GGA-PBE gives L12 Fe$_{3}$Ni a theoretical density of 8.099 g/cm³, an average distance from each atom to its closest neighbor of 2.541 Å, a unit-cell parameter a of 3.593 Å and an average distance from the Ni site to its 12 nearest neighbors of 2.541 Å. LDA predicts that WZrS4 (P-6m2) has a volume of 18.6 Å3/atom. GFN1-xTB (tight binding) predicts that a sheet of WS2 (+3% uniaxial strain along a shortest lattice vector) (remark: without LO-TO splitting) has a highest phonon wavenumber at q = 0 (without LO–TO splitting) of 442 cm-1. In the lab, Au (Fm-3m) shows a volume of 16.96 Å³/atom (diffraction). TPSS gives gold (Au) (Fm$\bar{3}$m) a volume of 17.5 Å3/atom.